We ran PBE on MoGeSi [P21/m] and found that its average volume per atom is 15.1 A^3/atom.
When Pb5SeTe4 [R-3m] is calculated with MACE-MPA-0 (machine-learned potential), the average volume per atom is 34.3 A^3/atom.
We ran PBE on NbAsP [Cm] and found that its average volume per atom is 17.4 A^3/atom.
When dhcp aluminium [P6<sub>3</sub>/mmc] is calculated with EAM (force field), the average volume per atom is 16.8 A^3/atom. As measured, Al (Fm-3m) has a volume of 16.41 Å³/atom (diffraction).
When MoW<sub>2</sub>Ta<sub>2</sub> [Cm] is calculated with EAM (force field), the average volume per atom is 16.6 A^3/atom.
When ordered TiGe<sub>0.5</sub>Si<sub>1.5</sub> [C222<sub>1</sub>] is calculated with PBEsol, the average volume per atom is 14.2 A^3/atom.
When tetragonal calcium titanium trioxide perovskite is calculated with PBE, the average volume per atom is 11.5 A^3/atom. As measured, CaTiO3 (I4/mcm) has a volume of 11.76 Å³/atom (298 K, diffraction).
We ran r2SCAN on Ta3NbO10 [Pm] and found that its average volume per atom is 17.3 A^3/atom.
We ran r2SCAN on alpha-cristobalite silicon(IV) oxide and found that its average volume per atom is 14.3 A^3/atom. Experiment gives SiO2 (P43212) a volume of 14.40 Å³/atom (338 K, diffraction).
When ordered ZnS<sub>0.5</sub>Se<sub>0.25</sub>Te<sub>0.25</sub> [Cm] is calculated with Stillinger-Weber (force field), the average volume per atom is 22.9 A^3/atom.
We ran PBE on RuVN [I-4m2] and found that its average volume per atom is 11.0 A^3/atom.
We ran SevenNet-0 (machine-learned potential) on TiHfPbSrO<sub>6</sub> [I-4] and found that its average volume per atom is 13.2 A^3/atom.
We ran PBEsol on ZrHf<sub>2</sub>C<sub>3</sub> [P-3m1] and found that its average volume per atom is 12.4 A^3/atom.
We ran PBEsol on TaGaCaSrO<sub>6</sub> [I-4] and found that its average volume per atom is 11.9 A^3/atom.
When alpha-elemental magnesium is calculated with PET-OMAD-S (machine-learned potential), the average volume per atom is 22.4 A^3/atom. Experiment gives it a volume of 23.79 Å³/atom (diffraction).
We ran PBEsol on ordered CaSn<sub>0.5</sub>Ge<sub>0.5</sub> [Amm2] and found that its average volume per atom is 26.8 A^3/atom.
We ran SevenNet-l3i5 (machine-learned potential) on ordered AlP<sub>0.5</sub>Sb<sub>0.25</sub>As<sub>0.25</sub> [Pm] and found that its average volume per atom is 23.7 A^3/atom.
When ZnCdSn2O6 [R3] is calculated with MACE-MPA-0 (machine-learned potential), the average volume per atom is 12.7 A^3/atom.
When PdPt3Ge2Si2 [Pm] is calculated with PBE, the average volume per atom is 16.2 A^3/atom.
When ordered MgSn<sub>0.5</sub>Ge<sub>0.5</sub>O<sub>3</sub> [Cm] is calculated with PBEsol, the average volume per atom is 11.8 A^3/atom.
When Sn<sub>2</sub>CdPb<sub>3</sub>Te<sub>4</sub>Se<sub>2</sub> [Cmmm] is calculated with PET-OMat-S (machine-learned potential), the average volume per atom is 31.8 A^3/atom.
When antifluorite Mg2Ge [Fm-3m] is calculated with PET-MAD-S 1.6+D3(BJ) (machine-learned potential), the average volume per atom is 21.1 A^3/atom.
We ran LDA on Ag2CuSn [Pmn21] and found that its average volume per atom is 16.4 A^3/atom.
When Sn<sub>4</sub>Ag<sub>6</sub>Cd<sub>3</sub>Li<sub>3</sub> [Cm] is calculated with PBE, the average volume per atom is 19.9 A^3/atom.